With r²SCAN, we obtain for In4GaAlAs6 (Cm) (at 2 GPa) a V/N of 25.7 Å³/atom.

Calculations on GeSiN2O (Cc) (Cc order with 71% unlike pairs) with SevenNet-0+D3(BJ) (machine-learned potential) yield a V/N of 12.9 Å³/atom.

With PET-MAD-S 1.6 (machine-learned potential), we obtain for HfZr$_2$TiN$_4$ (hafnium zirconium titanium nitride) (C2/m) (ε_[001] = -1%, uniaxial) a V/N of 11.4 Å³/atom.

With PET-MAD-S 1.6 (machine-learned potential), we obtain for Rb$_2$SiF$_6$ (rubidium hexafluorosilicate) (Fm$\bar{3}$m) (ε_[111] = -1%, uniaxial) a V/N of 16.4 Å³/atom.

Calculations on SnSiO$_4$ (P321) with r²SCAN yield a V/N of 19.4 Å³/atom.

Calculations on SiGe (P3m1) with PBEsol yield a V/N of 21.4 Å³/atom.

With vdW-DF2, we obtain for Ba$_2$RuNbO$_6$ (barium ruthenium niobium oxide) (P4/mmm) (ε$_{biax}$ = +3% in the (110) plane) a V/N of 15.2 Å³/atom.

Calculations on Al$_2$Se$_2$Te (R$\bar{3}$m) with r²SCAN+D3(BJ) yield a V/N of 23.2 Å³/atom.

With GFN1-xTB (tight binding), we obtain for TiMoS$_4$ (titanium molybdenum sulfide) (P$\bar{6}$m2) (ε$_{biax}$ = -1.5% in the (0001) plane) (remark: doubtful: it relaxed to a cell whose proportions differ from the given one's by over 8%) a V/N of 17.2 Å³/atom.

With PBEsol, we obtain for Mo$_2$Re$_2$ZnAl intermetallic (Cm) (ε$_{biax}$ = +3.6% in the (100) plane) a V/N of 15.0 Å³/atom.

Calculations on TiMo intermetallic (C2/m) with EAM (force field) yield a V/N of 16.5 Å³/atom.

Calculations on NaYBi6 (P4/mmm) (at 6 GPa) with PBEsol yield a V/N of 26.5 Å³/atom.

With rev-vdW-DF2, we obtain for InBN$_2$ (Amm2) a V/N of 11.9 Å³/atom.

In the lab, TaVO5 (Pnma) shows a volume of 16.19 Å³/atom (diffraction). With PET-OMat-S (machine-learned potential), we obtain for TaVO$_5$ (tantalum vanadium oxide) (P2$_1$/m) a V/N of 13.3 Å³/atom.

Calculations on Cd3PAs (Cmme) with PET-MAD-S 1.6 (machine-learned potential) yield a V/N of 24.8 Å³/atom.

Experiment gives Gd2O3 (Ia-3) a volume of 15.80 Å³/atom (293 K, diffraction). Calculations on hexagonal gadolinium oxide (P$\bar{3}$m1) with PET-OMat-S (machine-learned potential) yield a V/N of 14.5 Å³/atom.

Calculations on Ga$_3$In$_2$Sb$_5$ (gallium indium antimonide) (R3m) with vdW-DF2 yield a V/N of 36.7 Å³/atom.

Calculations on BaNi$_2$P$_2$ (barium nickel phosphide) (I4/mmm) (ε$_{biax}$ = +1% in the (001) plane) with PBEsol yield a V/N of 17.9 Å³/atom.

With PET-OMAD-S (machine-learned potential), we obtain for In5AlP4As2 (Cm) a V/N of 25.4 Å³/atom.

With PET-OMAD-S (machine-learned potential), we obtain for TaMoN$_2$ (tantalum molybdenum nitride) (P3m1) (ε_[0001] = -0.5%, uniaxial) a V/N of 10.2 Å³/atom.

With PBEsol+D3(BJ), we obtain for LiCuS (lithium copper sulfide) (F$\bar{4}$3m) (at p = 8 GPa) a V/N of 12.2 Å³/atom.

Experiment gives unstrained YF3 (Pnma) a volume of 11.96 Å³/atom (diffraction). Calculations on YF$_3$ (yttrium fluoride) (Pnma) (ε$_{biax}$ = +4.5% in the (001) plane) with PBE yield a V/N of 12.7 Å³/atom.

Calculations on GaB7N8 (Imm2) (at 0.5 GPa) with PET-OMAD-S+D3(BJ) (machine-learned potential) yield a V/N of 9.6 Å³/atom.

In experiments on CdGa2Te4 (I-4), the volume is 31.32 Å³/atom (diffraction). Calculations on defect chalcopyrite CdGa2Te4 (I-4) with PBE yield a V/N of 33.5 Å³/atom.

With PBE, we obtain for Mg$_4$ZnS$_5$ (magnesium zinc sulfide) (C2/m) a V/N of 17.6 Å³/atom.

With PBE+D3(BJ), we obtain for Cd$_2$BiCl (cadmium bismuth chloride) (R3m) a V/N of 34.2 Å³/atom.

With MACE-MPA-0 (machine-learned potential), we obtain for Ga$_3$In$_3$N$_4$Sb$_2$ (Cm) (ε$_{biax}$ = +1.5% in the (100) plane) a V/N of 19.0 Å³/atom.

Experimentally, CdS (P63mc) has a volume of 25.12 Å³/atom (diffraction). Calculations on wurtzite CdS (P63mc) with MACE-MPA-0 (machine-learned potential) yield a V/N of 26.3 Å³/atom.

With LDA, we obtain for BiSeBr (bismuth selenobromide) (Pnma) a V/N of 28.4 Å³/atom.

With MACE-MPA-0 (machine-learned potential), we obtain for YSc2In2N5 (Imm2) (+1% biaxial strain in the (001) plane) a V/N of 12.9 Å³/atom.

Calculations on HgCd$_3$S$_2$Se$_2$ (Pmm2) (ε$_{biax}$ = +1.5% in the (100) plane) with PBE+D3(BJ) yield a V/N of 27.5 Å³/atom.

Experiment gives unstrained AlSb (F-43m) a volume of 28.86 Å³/atom (diffraction). With MACE-MPA-0+D3(BJ) (machine-learned potential), we obtain for wurtzite aluminum antimonide (P6$_3$mc) (ε$_{biax}$ = +1.5% in the (0001) plane) a V/N of 29.5 Å³/atom.